Computed values

* FePtPdCu (I-4m2): MS2 magnetic moment 0.98 μB per atom
* MgLaNi2Sb2 (P-3m1): LDA (remark: doubtful: it includes the strain energy of another functional's geometry) formation energy -0.67 eV per atom
* Ti3RuCoCu (I4/mmm): r2SCAN magnetic moment 0.08 μB per atom
* Ga3AlBSb5 (R3m): PET-OMAD-S (machine-learned potential) shear modulus (Hill average) 28.84 GPa, Young's modulus (Hill average) 73.67 GPa, elastic constant C11 95.03 GPa, elastic constant C12 34.92 GPa, elastic constant C13 30.77 GPa, elastic constant C33 114.5 GPa
* delafossite CuInO2 (R-3m), -0.5% uniaxial strain along [1-100]: SevenNet-l3i5+D3(BJ) (machine-learned potential) (remark: without LO-TO splitting) highest zone-center phonon 637 cm⁻¹; vs lab value: unstrained CuInO2 (3-layer polytype, R-3m): highest zone-centre phonon = 678 cm⁻¹ (powder, Raman)
* tetragonal U3Si, +1.6% biaxial strain in the (100) plane: HSE06 energy relative to the unstrained cell 10.23 meV/atom, mean in-plane stress, positive in tension 5.291 GPa
* TiCu2Al (P6_3/mmc): PBEsol+DMFT calculated band gap 0.00 eV
* PbAu2SiSe4 (I222): r2SCAN volume 27.2 Å³ per atom
* Ga8AsP3Sb4 (C2): LAK (remark: doubtful) electron effective mass 0.14 electron masses
* Ga2TeS (P63mc): DD-RSH-CAM calculated band gap 1.64 eV
* KFeF6 (R-3), on the lattice of KOsF6: HSE06 magnetic moment 0.38 μB per atom
* Fe4CoAl2 (R-3m): PBEsol formation energy -0.27 eV per atom